Au3Ag3Sn2 (Pmm2), +1.6% uniaxial strain along [010], other dimensions held | LDA (remark: doubtful) | D(E) averaged from about 0.2 eV below to about 0.2 eV above E_F: 0.297 states/eV per atom
Ni2GaAs (Pmn2_1), -1% uniaxial strain along [010] | LDA | D(E) averaged from about 0.2 eV below to about 0.2 eV above E_F: 0.404 states/eV per atom
Ag2HgTiO4 (P-3m1) | r²SCAN | D(E) averaged from about 0.2 eV below to about 0.2 eV above E_F: 0.947 states/eV per atom
SbAs (R3m) | GGA-PBEsol | D(E) averaged from about 0.2 eV below to about 0.2 eV above E_F: 0.073 states/eV per atom
AgGa (Cmmm) | GGA-PBE | D(E) averaged from about 0.2 eV below to about 0.2 eV above E_F: 0.310 states/eV per atom | average Fermi velocity: 11.14 10⁵ m/s
MnP-type NiSi, -0.8% biaxial strain in the (001) plane | GGA-PBE (remark: doubtful: the k-mesh, or the interpolation on it, may be too coarse) | D(E) averaged from about 0.2 eV below to about 0.2 eV above E_F: 0.274 states/eV per atom
YRh3B (Pm-3m), on the lattice of LaRh3B | GGA-PBEsol | D(E) averaged from about 0.2 eV below to about 0.2 eV above E_F: 0.746 states/eV per atom
MgBi (P-6m2), +2% biaxial strain in the (0001) plane, other dimensions held | r²SCAN (remark: doubtful: it relaxed to a cell whose proportions differ from the given one's by over 8%) | D(E) averaged from about 0.2 eV below to about 0.2 eV above E_F: 0.646 states/eV per atom | average Fermi velocity: 7.967 10⁵ m/s | strain-induced change in total energy: 5.206 meV per atom | mean in-plane stress (negative in compression): 1.403 GPa
Hg2Ga2Se3Te (P3m1) | LDA | D(E) averaged from about 0.2 eV below to about 0.2 eV above E_F: 0.275 states/eV per atom
Ag2CuBi (P3m1), at 2.5 GPa | r²SCAN (remark: doubtful: the k-mesh, or the interpolation on it, may be too coarse) | D(E) averaged from about 0.2 eV below to about 0.2 eV above E_F: 0.330 states/eV per atom | average Fermi velocity: 8.958 10⁵ m/s
Hf2TiVSi4 (Pmm2) | r²SCAN | D(E) averaged from about 0.2 eV below to about 0.2 eV above E_F: 0.554 states/eV per atom
ordered In0.5Al0.5 (Cmmm) | LDA | D(E) averaged from about 0.2 eV below to about 0.2 eV above E_F: 0.445 states/eV per atom | average Fermi velocity: 14.80 10⁵ m/s
Ag3Zn3CdSn (Pmm2) | rev-vdW-DF2 (remark: doubtful: the k-mesh, or the interpolation on it, may be too coarse) | D(E) averaged from about 0.2 eV below to about 0.2 eV above E_F: 0.306 states/eV per atom
Pb2FeTaO6 (Pmm2), at 1.5 GPa | GGA-PBE | D(E) averaged from about 0.2 eV below to about 0.2 eV above E_F: 0.265 states/eV per atom | spin polarisation in the vicinity of the Fermi level: -52.38 % | largest local spin magnetic moment μ_spin: 3.540 Bohr magnetons; vs lab value: Pb2FeTaO6 (alloy, R3m) at ambient pressure: ordered moment 3.08 μB (for Fe, 10 K, neutron powder diffraction)
FePd (R-3m) | LDA | D(E) averaged from about 0.2 eV below to about 0.2 eV above E_F: 0.865 states/eV per atom | average Fermi velocity: 3.882 10⁵ m/s | spin polarisation in the vicinity of the Fermi level: -64.97 % | largest local spin magnetic moment μ_spin: 2.779 Bohr magnetons; vs lab value: FePd (P4/mmm): ordered moment 3.01 μB (powder, for Fe, neutron diffraction at room temperature)
TiCoGe (P-62m), -1.5% biaxial strain in the (0001) plane | GGA-PBEsol | D(E) averaged from about 0.2 eV below to about 0.2 eV above E_F: 0.775 states/eV per atom | largest local spin magnetic moment μ_spin: 0.001 Bohr magnetons
cubic LaMnO3, at 6 GPa | GGA-PBE | D(E) averaged from about 0.2 eV below to about 0.2 eV above E_F: 0.232 states/eV per atom | spin polarisation in the vicinity of the Fermi level: -26.28 % | largest local spin magnetic moment μ_spin: 2.919 Bohr magnetons; vs lab value: LaMnO3 (orthorhombic perovskite, Pnma) at ambient pressure: ordered moment 3.87 μB (powder, for Mn, earlier experiment)
NdIr3B2 (P6/mmm), -1.2% uniaxial strain along [11-20] | GGA-PBEsol (remark: doubtful: the run may have ended in a false, metastable or unconverged electronic or spin state) | D(E) averaged from about 0.2 eV below to about 0.2 eV above E_F: 1.482 states/eV per atom | spin polarisation in the vicinity of the Fermi level: 87.22 % | largest local spin magnetic moment μ_spin: 3.085 Bohr magnetons | strain-induced change in total energy: 11.46 meV per atom | longitudinal stress in uniaxial tension (+) or compression (−): -4.487 GPa
MoFeAl6 (C2/m), +2.4% biaxial strain in the (100) plane, other dimensions held | GGA-PBEsol | D(E) averaged from about 0.2 eV below to about 0.2 eV above E_F: 0.556 states/eV per atom | strain-induced change in total energy: 16.18 meV per atom | mean in-plane stress (negative in compression): 7.337 GPa
W2NiCuAl4 (P4/mmm) | GGA-PBEsol | D(E) averaged from about 0.2 eV below to about 0.2 eV above E_F: 0.828 states/eV per atom
KCrBr3 (Pm-3m) | GGA-PBEsol | D(E) averaged from about 0.2 eV below to about 0.2 eV above E_F: 0.154 states/eV per atom | spin polarisation in the vicinity of the Fermi level: 100 % | largest local spin magnetic moment μ_spin: 3.647 Bohr magnetons
MgSbBiS (P4/nmm), at 3 GPa | GGA-PBEsol | D(E) averaged from about 0.2 eV below to about 0.2 eV above E_F: 0.125 states/eV per atom
GeSi4C4Sn (P3m1), -0.75% biaxial strain in the (0001) plane | rev-vdW-DF2 (remark: doubtful) | D(E) averaged from about 0.2 eV below to about 0.2 eV above E_F: 0.186 states/eV per atom
AuO2 (Cmcm) | vdW-DF | D(E) averaged from about 0.2 eV below to about 0.2 eV above E_F: 0.846 states/eV per atom
PtReS3Se (P3m1) | PBE+D3(BJ) | D(E) averaged from about 0.2 eV below to about 0.2 eV above E_F: 0.884 states/eV per atom
Li2AgTaO4 (P-6m2) | GGA-PBE | D(E) averaged from about 0.2 eV below to about 0.2 eV above E_F: 0.189 states/eV per atom
WReSe3Te (P3m1) | LDA | D(E) averaged from about 0.2 eV below to about 0.2 eV above E_F: 0.593 states/eV per atom | largest local spin magnetic moment μ_spin: 0.001 Bohr magnetons
LaAgPb5 (P4/mmm), +1.5% biaxial strain in the (001) plane, other dimensions held | GGA-PBE | D(E) averaged from about 0.2 eV below to about 0.2 eV above E_F: 0.481 states/eV per atom | mean in-plane stress (negative in compression): 1.195 GPa
Ti2Sn (P6_3/mmc), at 7.5 GPa | SCAN (remark: doubtful) | D(E) averaged from about 0.2 eV below to about 0.2 eV above E_F: 0.387 states/eV per atom
HfNbS4, sheet | MS2 | D(E) averaged from about 0.2 eV below to about 0.2 eV above E_F: 0.360 states/eV per atom
HfMoZr2Te8, 2D sheet | AM05 (remark: doubtful) | D(E) averaged from about 0.2 eV below to about 0.2 eV above E_F: 0.539 states/eV per atom
Hf2Ni2Al (P4/mbm), +1.6% biaxial strain in the (001) plane, other dimensions held | GGA-PBE | D(E) averaged from about 0.2 eV below to about 0.2 eV above E_F: 0.638 states/eV per atom | strain-induced change in total energy: 7.327 meV per atom | mean in-plane stress (negative in compression): 4.702 GPa